Simulation summary

| crystal | symmetry | system | functional | remark | result | experiment |
|---|---|---|---|---|---|---|
| PtCo₈ | #139 | neutral V_{Co} (next to 10 Co and 2 Pt), periodic cell with 27 atoms | DFT (PBEsol) | - | density of states within about 0.4 eV of the Fermi energy 1.108 states/eV per atom; spin polarization near the Fermi level -59.50 %; net magnetic moment of the simulation cell (spin only) 39.93 Bohr magnetons; maximum site-projected spin moment 1.834 Bohr magnetons | - |
| double perovskite PtCoLa₂O₆ | - | (010) slab, 11.6 Å slab | DFT (r2SCAN) | - | net magnetization 0.40 Bohr magnetons per atom | - |
| SnIn₂Mg₉ | #123 | neutral V_{Mg} (site 4 of 4), periodic cell with 24 atoms | GAM | - | density of states within about 0.4 eV of the Fermi energy 0.423 states/eV per atom | - |
| Al₃NiSc₃Si₂ | #189 | - | HISS | - | density of states within about 0.2 eV of the Fermi energy 0.308 states/eV per atom | - |
| MgAl2O4 | Cmcm | - | DFT (r2SCAN) | - | a-axis length 2.775 Å; b lattice parameter 9.170 Å; unit cell dimension c 9.372 Å | a = 2.798, b = 9.253, c = 9.446 Å (single crystal, single-crystal X-ray diffraction, on the paper's own axes) |
| In5S7 | C2/m | - | rev-vdW-DF2 | - | density of states within about 0.4 eV of the Fermi energy 0.164 states/eV per atom | - |
| PtBr₂I₂ | #65 | Te_{I}, 1/10 substitution | rVV10 | - | calculated E_LUMO − E_HOMO 0.029 eV | - |
| Sn₂Al₃RuY₃ | #189 | (10-10) slab, 18.6 Å slab | vdW-DF2 | - | electron work function 3.12 eV | - |
| CdNa₂SiS₄ | #121 | - | PET-OMAD-S (machine-learned potential) | - | Hill-averaged shear modulus G_H 15.44 GPa; Hill-averaged Young's modulus 39.92 GPa; c11 46.95 GPa; c12 21.53 GPa; c13 13.19 GPa; c33 113.3 GPa | - |
| Y6VO12 | R-3 | neutral Li interstitial, 38-atom cell, from the pure elements | DFT (r2SCAN) | - | E_f -3.39 eV | - |
| ordered InAs₀.₇₅Sb₀.₂₅ | #115 | neutral V_{In} (next to 2 As and 2 Sb), 32-atom simulation cell, with respect to the elemental phases | DFT (PBEsol) | doubtful | E_f 2.13 eV | - |
| Al₂EuGe₂ | #164 | - | DFT (r2SCAN) | - | density of states within about 0.2 eV of the Fermi energy 0.705 states/eV per atom; spin polarization near the Fermi level 89.30 %; maximum site-projected spin moment 6.844 Bohr magnetons | - |
| Ga₅InAs₆ | #115 | Zn_{Ga} (site 3 of 3), 1/20 substitution | DFT (PBEsol) | - | ΔE_sub 0.58 eV | - |
| Co3Pt4Ni2 | - | (100) film, about 8 Å thick (on the ordered crystal's own axes) | DFT (r2SCAN) | - | electron work function 4.53 eV | - |
| Al₂ScY₃N₆ | #12 | - | DFT-LDA | doubtful: it includes the strain energy of another functional's geometry | formation energy per atom -1.96 eV atom⁻¹ | - |
| Ba2PtAuAl4 | Amm2 | (010) surface, 6.4 Å film | DFT (PBEsol) | - | electron work function 2.64 eV | - |